Calculated properties

diamond-cubic Ge (Fd-3m)
functional: GGA-PBEsol
remark: without LO-TO splitting
top optical phonon: 285 cm-1
lab value: highest zone-centre phonon = 300.7 cm⁻¹ (diamond, single crystal, 298 K, Raman scattering)

FeSe (P4/nmm)
functional: rev-vdW-DF2
remark: doubtful
resistivity times mean free path, ρλ (in the basal plane): 12.07 10⁻¹⁶ Ω m²
resistivity times mean free path, ρλ (along c): 242.5 10⁻¹⁶ Ω m²

CaCu5-type YNi5
functional: RPBE
net moment: 0.25 μB/atom

YSc2In3N6 (Cm)
functional: PET-OMat-S (machine-learned potential)
bulk modulus: 164 GPa

PtPdNi2Si4 (Pm)
functional: PW91
density of states within about 0.2 eV of the Fermi level: 0.344 states/eV per atom

ordered AlP0.5As0.5 (P-4m2)
functional: PET-OMAD-S (machine-learned potential)
lowest optical phonon at the zone centre (negative if imaginary): 108.7 cm⁻¹

rock-salt VN (Fm-3m)
functional: PET-OMat-S (machine-learned potential)
volume: 8.8 Å³/atom
lab value: volume = 8.79 Å³/atom (diffraction)

TiVSiGe (Pm)
functional: PET-MAD-S 1.6 (machine-learned potential)
volume: 14.4 Å³/atom